How well do first-principles methods describe SrAlGeH (P3m1)?

### Lattice constant c
| source | value | notes |
|---|---|---|
| r2SCAN meta-GGA | 4.991 Å | calculated |
| GGA-PBEsol | 4.84 Å | calculated |
| experiment | 4.971 Å | powder diffraction |
| experiment | 4.969 Å | 295 K, powder X-ray diffraction |

### Highest zone-center phonon (calculated without LO-TO splitting)
| source | value | notes |
|---|---|---|
| SevenNet-0 (machine-learned potential) | 1001 cm⁻¹ | calculated |
| DFT-LDA | 1231 cm⁻¹ | calculated |
| GGA-PBEsol | 1208 cm⁻¹ | calculated |
| rev-vdW-DF2 | 1208 cm⁻¹ | calculated |
| PET-MAD-S 1.6 (machine-learned potential) | 1277 cm⁻¹ | calculated |
| r2SCAN meta-GGA | 1303 cm⁻¹ | calculated |
| experiment | 1250 cm⁻¹ | powder, infrared and inelastic neutron scattering |
| experiment | 1220 cm⁻¹ | powder, FT-IR absorption in a KBr pellet |

### Lattice constant a
| source | value | notes |
|---|---|---|
| r2SCAN meta-GGA | 4.24 Å | calculated |
| GGA-PBEsol | 4.231 Å | calculated |
| experiment | 4.242 Å | 295 K, powder X-ray diffraction |
| experiment | 4.244 Å | powder diffraction |